orthorhombic Mn4FeGe in Cmmm, No. 65 | PBEsol+DMFT | maximum PM-phase persistent d-shell moment 1.957 μB | largest instantaneous d-shell magnetic moment 2.347 μB
tetragonal Pd3Al in I4/mmm, No. 139 | vdW-DF | E_f -0.59 eV/atom
trigonal Mg3Cd2BeSe6 in P3m1, No. 156 | SG4 | E_f -0.81 eV/atom
orthorhombic HfTi2SiO8 in Pmmn, No. 59 | GAM (remark: doubtful: it includes the strain energy of another functional's geometry) | E_f -2.54 eV/atom
orthorhombic LaTaN2O in Fmmm, No. 69, relaxed from C2/m | DFT (LDA) | volume per atom 12.6 Å3/atom
hexagonal NbMnIn in P63/mmc, No. 194 | MACE-MPA-0 (machine-learned potential) (remark: without LO-TO splitting) | maximum zone-center phonon frequency (no LO-TO splitting) 198 1/cm
cubic WZn12 in Im-3, No. 204 | PET-OMat-S (machine-learned potential) | volume per atom 15.9 Å3/atom
tetragonal Zr5Ir4Co in P4/mmm, No. 123 | r2SCAN+SOC | magnetization M 0.11 μB per atom
PtAs in P63/mmc | PET-OMat-S (machine-learned potential) (remark: without LO-TO splitting) | maximum zone-center phonon frequency (no LO-TO splitting) 166 1/cm
tetragonal Zr3Au2 in I4/mmm, No. 139 | PET-MAD-S 1.6 (machine-learned potential) | elastic stiffness c44 64.00 GPa | ν (Hill average) 0.321 | longitudinal wave velocity of the polycrystalline aggregate 3.837 km s⁻¹ | transverse wave speed c_T in a polycrystalline solid 1.972 km s⁻¹ | elastic-constant Debye temperature T_D 239.7 K
cotunnite hafnium oxide | DFT-HSE06 | computed E_g^dir 4.931 eV | median energy of optical transitions 10.55 eV; vs experiment: HfO2 (monoclinic, P21/c): smallest direct gap = 5.61 eV (powder, 300 K, diffuse reflectance)
tetragonal Hf4Pd5In in P4/mmm, No. 123 | BLYP | D(E) averaged from about 0.2 eV below to about 0.2 eV above E_F 0.797 states/eV per atom